With DFT-r2SCAN, we obtain for Zn incorporated on the Pt sublattice in CrIrPt₂ (P4/mmm) (1 in 16) a cell parameter a of 3.847 Å, a cell length c of 3.886 Å, a doped-site bond distance d_avg, averaged over the 12 nearest neighbours of 2.714 Å and a relative change in mean atomic volume of -0.231 %.

With DFT-r2SCAN, we obtain for Fe₂CoGe (F-43m) a cell parameter a of 5.688 Å, a density ρ of 8.782 g/cm3, an average nearest-neighbor distance ⟨dNN⟩ of 2.463 Å and a separation of the closest pair of atoms of 2.463 Å. As measured, it has a = 5.76 Å (polycrystal, 295 K, X-ray diffraction).

Calculations on Ge substituting for As in HfZrAs2S2 (C2) (1 in 10) with DFT-r2SCAN yield a cell parameter a of 6.247 Å, a lattice parameter b of 12.50 Å, a cell length c of 3.590 Å, a doped-site bond distance d_avg, averaged over the 6 nearest neighbours of 2.763 Å and a relative change in mean atomic volume of -0.150 %.

With DFT-r2SCAN, we obtain for Sc₃Ni₄Ge₄ (Immm) a cell parameter a of 3.892 Å, a lattice parameter b of 6.572 Å and a cell length c of 12.84 Å.

With DFT-r2SCAN, we obtain for Sb substituting for S in CuBSSe (Cc) (1 in 10) a cell parameter a of 7.313 Å, a lattice parameter b of 7.330 Å, a cell length c of 5.926 Å, a doped-site bond distance d_avg, averaged over the 2 nearest neighbours of 2.232 Å and a relative change in mean atomic volume of 2.337 %.

With DFT-r2SCAN, we obtain for Hf substituting for Zn in wurtzite ZnTe (P63mc) (1 in 18) a cell parameter a of 4.338 Å, a cell length c of 7.132 Å, a doped-site bond distance d_avg, averaged over the 4 nearest neighbours of 2.802 Å and a relative change in mean atomic volume of 1.613 %.

With DFT-r2SCAN, we obtain for Mg₂NbIn (P4/mmm) a cell parameter a of 4.235 Å and a cell length c of 4.368 Å.

Calculations on Ti2ZnGe3 (Amm2) with DFT-r2SCAN yield a cell parameter a of 3.664 Å, a lattice parameter b of 3.674 Å, a cell length c of 13.98 Å, a density ρ of 6.690 g/cm3, an average nearest-neighbor distance ⟨dNN⟩ of 2.613 Å and a separation of the closest pair of atoms of 2.596 Å.

Calculations on Cu incorporated on the Hg sublattice (next to 2 Se and 2 Te) in Cd₃Hg₂Se₄Te (P1) (1 in 6) with DFT-r2SCAN yield a cell parameter a of 4.357 Å, a lattice parameter b of 6.189 Å, a cell length c of 11.58 Å, a doped-site bond distance d_avg, averaged over the 4 nearest neighbours of 2.489 Å and a relative change in mean atomic volume of -2.467 %.

Calculations on Ge incorporated on the As sublattice (site 6 of 6) in Al₇PAs₆ (Cm) (1 in 18) with DFT-r2SCAN (remark: doubtful: the k-mesh, or the interpolation on it, may be too coarse) yield a cell parameter a of 13.30 Å, a lattice parameter b of 3.960 Å, a cell length c of 12.08 Å and a doped-site bond distance d_avg, averaged over the 4 nearest neighbours of 2.465 Å.

With DFT-HSE06, we obtain for lead(IV) sulfide (Pnnm) a cell parameter a of 5.417 Å, a lattice parameter b of 7.023 Å, a cell length c of 4.470 Å, a density ρ of 5.300 g/cm3, an average nearest-neighbor distance ⟨dNN⟩ of 2.373 Å and a separation of the closest pair of atoms of 2.070 Å.

Calculations on K₂RuO₂F₄ (C2/m) with DFT-r2SCAN yield a cell parameter a of 9.631 Å, a lattice parameter b of 5.915 Å and a cell length c of 4.609 Å.

Calculations on Cd incorporated on the In sublattice in Sc₂InGaN₄ (R3m) (1 in 4) with DFT-r2SCAN yield a cell parameter a of 3.175 Å, a cell length c of 30.88 Å, a doped-site bond distance d_avg, averaged over the 6 nearest neighbours of 2.365 Å and a relative change in mean atomic volume of 0.402 %.

Calculations on Sn incorporated on the In sublattice (site 2 of 3) in In₃PAs₂ (P2₁) (1 in 12) with DFT-r2SCAN yield a cell parameter a of 4.306 Å, a lattice parameter b of 6.992 Å, a cell length c of 11.29 Å, a doped-site bond distance d_avg, averaged over the 4 nearest neighbours of 2.654 Å and a relative change in mean atomic volume of 1.076 %.

Calculations on Hf incorporated on the Zr sublattice in Zr₂MoGe₂ (P4/mbm) (1 in 12) with DFT-r2SCAN yield a cell parameter a of 6.823 Å, a cell length c of 3.828 Å, a doped-site bond distance d_avg, averaged over the 6 nearest neighbours of 2.782 Å and a relative change in mean atomic volume of -0.231 %.

Calculations on S incorporated on the O sublattice in La₃O₄At (P4/mmm) (1 in 16) with DFT-r2SCAN yield a cell parameter a of 4.211 Å, a cell length c of 9.997 Å, a doped-site bond distance d_avg, averaged over the 4 nearest neighbours of 2.693 Å and a relative change in mean atomic volume of 3.283 %.